First-principles data

Formula; Symmetry; System; experiment; Functional; Remark; ΔHf [eV per atom]
Mo1 Rh1 Ru1 W1; P4mm, #99; 3 + 3 superlattice; -; GGA-PBEsol; -; -0.07
Fe2 Ge1 Pd1 Pt1 Si1; P4mm, #99; 1 + 1 superlattice; -; MS0; -; -0.37
ZnCd5Se2Te4; P3m1; -; -; PET-OMat-S+D3(BJ) (machine-learned potential); -; -0.41
CuC2N3; Cmcm; -; -; rev-vdW-DF2; doubtful: it relaxed to a cell whose proportions differ from the given one's by over 8%; 0.30
L10 NiPt; P4/mmm, #123; -; Pt0.5Ni0.5 (alloy, Fm-3m): formation enthalpy -9.264 kJ/mol (298 K, solid solution, from solid Pt and Ni); r2SCAN meta-GGA; doubtful: it includes the strain energy of another functional's geometry; -0.13
Bi1 In1 Sn1; P3m1, #156; -; -; optB86b-vdW; doubtful: it includes the strain energy of another functional's geometry; 0.03
B2 RhAl; -; -; formation enthalpy -212.7 kJ/mol (powder, direct synthesis calorimetry); OFR2; -; -1.08
As1 Hf2 Sc1; Cmcm, #63; -; -; MS0; doubtful: it includes the strain energy of another functional's geometry; -0.66
GaTeSiAs; -; sheet; -; PBEsol+D3(BJ); -; 0.05
Al1 Cu1 Pd2; Pmmm, #47; 3 + 3 superlattice; -; HSE06 hybrid DFT; -; -0.71
Ir2 Mg1 Sn2; Pmmn, #59; -; -; optB88-vdW; doubtful: it includes the strain energy of another functional's geometry; -0.27
Ge2BiAsSe2; Cm; 1 + 1 superlattice; -; TM; doubtful: it includes the strain energy of another functional's geometry; -0.10